At the PBEsol level, GaNO₂Zn₂ (Cmc2₁, no. 36) shows a mean atomic volume of 12 A^3/atom.
At the r2SCAN level, AlBGa₂Sb₄ (P3m1, no. 156) ((0001) plane strained biaxially by +1%) shows a lowest zone-centre optic mode frequency (negative when imaginary) of 40.50 1/cm.
At the HSE06 level, Al₂GaN₆Sc₃ (P3̄m1, no. 164) shows a calculated minimum direct band gap of 3.201 eV.
According to MACE-MPA-0 (machine-learned potential), Hf2CuAs4 (P-4m2) has a bulk modulus K of 121 GPa.
According to PET-OMAD-S (machine-learned potential), Mo₂Ru₄Si₅Ta (I4/mmm, no. 139) has a bulk modulus K of 248 GPa.
At the Stillinger-Weber (force field) level, Cd₅Se₂Te₄Zn (Cm, no. 8) shows a bulk modulus K of 48 GPa.
According to SCAN+rVV10, LaY2AlC (P4/mmm) (remark: doubtful: it includes the strain energy of another functional's geometry) has a mixing enthalpy with respect to Pm3̄m Y₃AlC and Pm3̄m La₃AlC of 42.38 meV atom⁻¹.
At the r2SCAN level, BrCdS₂Sb (C2/m, no. 12) shows an E_f of -0.7 eV/atom.
According to TASK, O₂SSrZr (P4mm, no. 99) has a directionally averaged hole effective mass (harmonic mean) of 1.108 mₑ.
At the LDA level, Mn2FeNi (Pmm2) shows a mean density of states in a window of roughly ±0.2 eV centred on EF of 1.134 states/eV per atom, a mean magnitude of the group velocity on the Fermi surface of 2.278 10⁵ m/s, a G_VRH of 156.6 GPa, a VRH Young's modulus of 404.3 GPa, a VRH Poisson's ratio of 0.291 and a longitudinal acoustic velocity (polycrystalline average) of 7.506 km/s.
At the vdW-DF2 level, H₂OTe (Pca2₁, no. 29) shows a mean atomic volume of 15 A^3/atom.
According to optB86b-vdW, CdO₃Sn (R3̄c, no. 167) has a directionally averaged hole effective mass (harmonic mean) of 2.078 mₑ.
According to MACE-MPA-0 (machine-learned potential), Ni₂ScZr (P4/mmm, no. 123) has an E_f of -0.4 eV/atom.
At the MACE-MPA-0 (machine-learned potential) level, YPdAl5 (P4/mmm) shows a G_VRH of 67.07 GPa, a VRH Young's modulus of 161.5 GPa, an elastic tensor component C11 of 176.0 GPa, an elastic tensor component C12 of 29.37 GPa, an elastic tensor component C13 of 52.47 GPa and an elastic tensor component C33 of 205.4 GPa.
At the HSE06 level, As₂MgSn (Pna2₁, no. 33) shows an E_f of -0.4 eV/atom.
According to PBEsol, H₆Mg₂Sr (P3̄1m, no. 162) ((112̄0)-plane biaxial strain: -2.25%, cell clamped out of plane) has a strain energy of 4.024 meV atom⁻¹ and an avg. in-plane stress (+ = tension) of -2.148 GPa.
According to GW (G0W0@r2SCAN), ZnSnO2 (I4mm) has a calculated VBM–CBM gap of 2.3 eV.
At the PBEsol level, GaNi₂Zn (P4/mmm, no. 123) shows an E_f of -0.4 eV/atom.
At the PBEsol level, AlN₃Sc₂ (Immm, no. 71) shows an a-axis length of 3.059 Å, a unit-cell parameter b of 4.413 Å, a c-axis lattice parameter of 9.147 Å, a density of 4.275 g/cc, an average nearest-neighbor distance ⟨dNN⟩ of 2.125 Å and a shortest N–neighbor distance in the first coordination shell of 2.093 Å.
According to r2SCAN, CuIO₂Sr₂ (R3̄m, no. 166) has a density of 4.575 g/cc, an average nearest-neighbor distance ⟨dNN⟩ of 2.294 Å, an a-axis length of 4.108 Å, a c-axis lattice parameter of 29.63 Å and an average distance from the I site to its 6 nearest neighbors of 3.467 Å.
At the PBEsol level, OZn (+3.6% [11̄00]/[112̄0] shear strain) shows a strain energy of 1.849 meV atom⁻¹ and a shear stress component of 1.377 GPa.
At the vdW-DF2 level, Mg2PbGeP2As2 (C2) shows a mean atomic volume of 28 A^3/atom.
According to r2SCAN+D3(BJ), Sb₂Se₂Te (R3m, no. 160) (uniaxially strained by +1.2% along [11̄00]) has a lowest zone-centre optic mode frequency (negative when imaginary) of 44.00 1/cm.
At the HSE06 level, Br₅Cs₃Li₂ (Imm2, no. 44) shows a calculated VBM–CBM gap of 5.3 eV.
At the PBEsol level, F₆InTa (Fm3̄m, no. 225) (remark: doubtful: two programs disagree under PBEsol) shows an electron effective mass m* of 3.28 mₑ.
At the r2SCAN+rVV10 level, AuBi₃Sn₂ (Cc, no. 9) shows a mean atomic volume of 37 A^3/atom.
At the r2SCAN level, Hf₂WZr (P4/mmm, no. 123) shows a mean atomic volume of 21 A^3/atom.
According to HSE06, CCdN₂ (R3̄m, no. 166) has a density of 4.715 g/cc, an average nearest-neighbor distance ⟨dNN⟩ of 1.516 Å, an a-axis length of 3.578 Å, a c-axis lattice parameter of 14.53 Å and an average distance from the Cd site to its 6 nearest neighbors of 2.387 Å. When it is measured, a = 3.532, c = 14.555 Å (diffraction).
At the TASK level, RbZnSb (P-6m2) shows a directionally averaged hole effective mass (harmonic mean) of 0.153 mₑ.
According to r2SCAN+D3(BJ), Cl₄Cs₂F₂Ge (I4/mmm, no. 139) has a mean atomic volume of 27 A^3/atom.
At the PBEsol level, PbSi7C8 (R3m) (remark: without LO-TO splitting) shows a highest Γ-point phonon frequency of 930 1/cm.
At the r2SCAN level, Sc2In2Ga3N7 (R3m) shows a density of 6.835 g/cc, an average nearest-neighbor distance ⟨dNN⟩ of 2.194 Å, an a-axis length of 3.137 Å, a c-axis lattice parameter of 53.59 Å and an average distance from the Ga site to its 6 nearest neighbors of 2.162 Å.